First-principles data

Calculations on Lu3InS6 [R3] (on the lattice of Y3InS6) with DFT (PBEsol) yield a minimum optical phonon frequency ω_min at the Γ point (imaginary modes negative) of 65.14 1/cm, a relative permittivity εr (electronic contribution, averaged over directions) of 7.244, a direction-averaged n(0) of 2.691 and a ne − no of -0.024.
With r2SCAN+SOC, we obtain for Hf2CSn MAX phase [P63/mmc] (+2.25% shear strain between [1-100] and [0001]) a calculated Eg of 0.00 eV.
Calculations on AgCuAl2Te4 [I-42m] with PET-OMAD-S (machine-learned potential) yield a bulk modulus K of 52 GPa.
With hybrid DFT (HSE06), we obtain for orthorhombic Ga1 In1 P1 Sb1 [P2221] a calculated smallest valence-to-conduction band gap at the same k-point of 0.446 eV.
With DFT (r2SCAN), we obtain for CdZn3Se4 [Amm2] an atomic volume of 25.4 Å³/atom.
Calculations on orthorhombic Ni1 Ru1 Zn1 Zr1 [Pmmm] with rSCAN yield an E_form of -0.43 eV atom⁻¹.
Calculations on TiMoCu [P4/nmm] with DFT (PBEsol) yield an E_form of -0.17 eV atom⁻¹.
With PET-MAD-S 1.6 (machine-learned potential), we obtain for monoclinic Au1 Cl2 Cs4 H1 [P2/m] (uniaxial strain ∥ [010]: +1.5%, transverse dimensions constant) a minimum optical phonon frequency ω_min at the Γ point (imaginary modes negative) of 23.77 1/cm.
With hybrid DFT (HSE06), we obtain for rhombohedral Cs3 Nb1 Se3 Te1 [R3m] a me* of 1.07 m₀.
Calculations on monoclinic Br6 Ti1 Tl2 [C2/m] with DFT (PBEsol) yield a relative permittivity εr (electronic contribution, averaged over directions) of 6.010 and a direction-averaged n(0) of 2.451.
Calculations on monoclinic Mg2 O4 Zr1 [C2/m] with DFT (r2SCAN) yield a relative permittivity εr (electronic contribution, averaged over directions) of 3.290 and a direction-averaged n(0) of 1.814.
Calculations on tetragonal Au2 I1 Na3 [P4/mmm] with rSCAN yield a mean density of states in a window of roughly ±0.2 eV centred on EF of 0.121 states/eV per atom.
Calculations on trigonal C1 N1 Nb4 [P-3m1] with hybrid DFT (HSE06) yield a calculated Eg of 0.00 eV.
With AM05, we obtain for cubic Ir1 Ni7 [Fm-3m] an E_form of 0.02 eV atom⁻¹.
Calculations on CsRbLi2Br3Cl [Amm2] with DFT (r2SCAN) yield an atomic volume of 32.0 Å³/atom.
With r2SCAN+SOC, we obtain for Cu3Au-type Mn3Pt (+1.2% [110] uniaxial strain) a magnetic moment per atom of 3.09 Bohr magnetons per atom.
Experimentally, Lu2V2O7 (Fd-3m) has a net moment of 0.176 μB/atom (at 5 K, by magnetisation measurements, on a polycrystal). Calculations on pyrochlore Lu2V2O7 [Fd-3m] with r2SCAN+D3(BJ) yield a magnetic moment per atom of 0.18 Bohr magnetons per atom.
With PET-OMat-S (machine-learned potential), we obtain for Zr2WV3 [R-3m] a bulk modulus K of 135 GPa.
With vdW-DF-C09, we obtain for monoclinic Hf1 S4 Zr1 [P2/m] ((001) plane strained biaxially by -1.6%) a calculated Eg of 0.66 eV.
Calculations on hexagonal Au1 Sn1 [P-6m2] (keeping the AuAl lattice) with DFT (r2SCAN) yield a mean nearest-neighbour distance of 2.654 Å and a mean distance between the tin site and the 8 closest atoms of 2.694 Å.
With hybrid DFT (HSE06), we obtain for Ag5Pd [P-62m] (on the lattice of Ag5In) a mean density of states in a window of roughly ±0.2 eV centred on EF of 0.269 states/eV per atom.
With DFT (r2SCAN), we obtain for orthorhombic Cd1 Ir3 [Imm2] a mean density of states in a window of roughly ±0.4 eV centred on EF of 0.678 states/eV per atom and an ω_max(Γ) of the simulation cell of 228.4 1/cm.
With DFT (PBEsol), we obtain for tetragonal Cd1 Hf1 Sb1 [P4/nmm] (keeping the ZnHfSb lattice) a minimum optical phonon frequency ω_min at the Γ point (imaginary modes negative) of 77.06 1/cm.
Calculations on orthorhombic Al4 Sb3 Se1 [Pmm2] with DFT (PBEsol) yield a bulk modulus K of 69 GPa.
Calculations on rhombohedral Ca4 Cl1 I1 N2 [R-3m] (+2.4% biaxial strain parallel to (11-20), zero out-of-plane strain) with DFT (r2SCAN) yield a minimum optical phonon frequency ω_min at the Γ point (imaginary modes negative) of 56.06 1/cm.
With HSE12s+SOC, we obtain for rhombohedral Ge3 Hf3 N8 [R-3m] a calculated Eg of 0.69 eV.
With DFT (r2SCAN), we obtain for hexagonal Cu1 Sn1 Zr1 [P-6m2] an atomic volume of 18.8 Å³/atom.
With PET-OMat-S (machine-learned potential), we obtain for orthorhombic Cu1 Pd1 Rh1 Sc1 [Pmmm] an E_form of -0.64 eV atom⁻¹.
Calculations on monoclinic As1 Hf2 Mg2 P3 [Pm] with DFT (r2SCAN) yield a D_calc of 6.209 g cm⁻³, a mean nearest-neighbour distance of 2.646 Å, an a-axis lattice constant of 6.518 Å, a b of 3.761 Å, a length of lattice vector c of 6.622 Å and a cell angle beta (conventional cell) of 109.1 degrees.
Calculations on Hf6Al3CN2 [C2/m] with r2SCAN+D3(BJ) yield an E_form of -1.03 eV atom⁻¹.
Calculations on monoclinic Ni1 Ti1 [P21/m] (+3.6% shear deformation between [100] and [010]) with DFT (r2SCAN) yield a mean density of states in a window of roughly ±0.2 eV centred on EF of 0.511 states/eV per atom, a ⟨vF⟩ of 2.632 10⁵ m/s, an E_strained − E_unstrained of 5.104 meV per atom and a tangential stress of 3.332 GPa.
Calculations on tetragonal F6 K2 Na1 Zn1 [I4/m] with DFT (PBEsol) (remark: doubtful: the average over energy may be far from the value at the Fermi level itself, and can even change the other way) yield a mean density of states in a window of roughly ±0.2 eV centred on EF of 0.862 states/eV per atom.